* Mg₅Se₃ (P4/nmm, tetragonal): r2SCAN+rVV10 ΔH_f -1.1 eV/atom
* K2Sn2Se3 (P213), (110) surface: r2SCAN+rVV10 γ_surf 0.3 J m-2
* W2Si (I4/mcm): r2SCAN ΔH_f -0.1 eV/atom
* VCu₂Zn (I4/mmm, tetragonal): r2SCAN magnetic moment per atom 0.0 μ_B/atom
* SrAuSnF₇ (P1, triclinic): r2SCAN magnetic moment per atom 0.0 μ_B/atom
* FeB₂ (Pmmn, orthorhombic), compare: mixture: PBEsol volume V from the PBE functional revised for solids (PBEsol) 7.48 A^3/atom, E_f (PBEsol) -0.329 eV/atom, maximum local magnetic moment (PBEsol) 0.00 Bohr magnetons; vs experiment: FeB2 (P6/mmm): volume = 8.12 Å³/atom (diffraction)
* NiTiB₆N₆F₆ (P-3, trigonal): HSE06 calculated energy gap 1.7 eV
* Cs₅Ca₁₀Br₂Cl₂F₂₁ (Cmcm, orthorhombic): r2SCAN volume per atom 18 A^3/atom
* TlAgF4 (R-3m): G0W0@HSE06 lowest direct HSE06+G0W0 bandgap 3.24 eV, minimum direct gap minus fundamental gap (G0W0 on HSE06) 0.00 eV
* YFeGeH (P4/nmm): PBEsol volume per atom 14 A^3/atom
* Cu6In (P-3m1): r2SCAN magnetic moment per atom 0.0 μ_B/atom
* Sr2O(O3) (Cmcm): DD-RSH-CAM with spin-orbit coupling calculated energy gap 6.8 eV
* TiIrO4 (P21/c): r2SCAN ΔH_f -2.1 eV/atom
* Mn5O8 (R-3): r2SCAN+U E(lowest non-FM order) − E(FM) 22 meV per magnetic atom
* ZnNi₂ZrO₅ (Pmma, orthorhombic): r2SCAN+U volume per atom 11 A^3/atom
* RbInGeCl6 (P21/c): the learned potential PET-MAD, at its own relaxed structure and not DFT's MLIP-relaxed volume 29.38 A^3/atom, ML-potential energy of formation for structures optimised with the same potential -1.445 eV/atom, machine-learned force field energy above the hull of competing phases at MLFF-optimised geometries 18 meV per atom
* ZrFe₂Cu (R3m, rhombohedral): r2SCAN volume per atom 14 A^3/atom
* BaSrHf₂N₄ (P2₁, monoclinic): r2SCAN ΔH_f -1.5 eV/atom
* Ti₂CoPd₅ (Cmcm, orthorhombic): PBEsol shear modulus G 93 GPa, tensile modulus 243 GPa
* KMn3Fe2O8(OH)3 (P63/m): r2SCAN+U volume per atom 10 A^3/atom
* YThCo₃ (Immm, orthorhombic): r2SCAN B_0 88 GPa
* MgNb2N4 (P-3m1): r2SCAN volume per atom 12 A^3/atom
* Co₂Ga₃ (I4/mmm, tetragonal): LDA volume per atom 13 A^3/atom
* NiPtS₂ (Pmmm, orthorhombic): r2SCAN+rVV10 calculated energy gap 0.0 eV